Calculated properties

## Pt3 Sn4 (R-3m)
HSE06 hybrid DFT results
formation energy: -0.6 eV per atom

## Ge4 Ni1 Ru1 (I4/mcm)
vdW-DF2 results
formation energy: 0.1 eV per atom

## PtAuBi2 (R-3m)
WC results
remark: doubtful: it includes the strain energy of another functional's geometry
formation energy: -0.1 eV per atom

## Ba1 Se2 Zn1 (Pnma)
r2SCAN meta-GGA results
formation energy: -1.6 eV per atom

## La3SnSb2 (Immm)
r2SCAN+SOC results
formation energy: -1.3 eV per atom

## Mo4 Ni3 (P6/mmm)
SevenNet-0 (machine-learned potential) results
formation energy: -0.2 eV per atom

## As6 Cs2 Na15 Rb1 (P31m)
DFT (PBEsol) results
formation energy: -0.4 eV per atom

## Na2 Rb1 Se4 Ta1 (I-42m)
DFT-LDA results
remark: doubtful: it includes the strain energy of another functional's geometry
formation energy: -1.0 eV per atom

## N2 P1 Sn1 Zr4 (P-6m2)
SevenNet-0 (machine-learned potential) results
formation energy: -1.3 eV per atom

## Ag2 Ba1 Ge1 Se4 (I-42m)
r2SCAN meta-GGA results
formation energy: -0.8 eV per atom

## minium (Pb<sub>3</sub>O<sub>4</sub>)
vdW-DF-cx results
remark: doubtful: it includes the strain energy of another functional's geometry
formation energy: -1.1 eV per atom
experiment: formation enthalpy = -718.6 kJ/mol (298 K, Kubaschewski thermochemical tables)

## Al1 C1 Cr1 Ti1 (P-6m2)
HSE06 hybrid DFT results
remark: doubtful: it includes the strain energy of another functional's geometry
formation energy: -0.2 eV per atom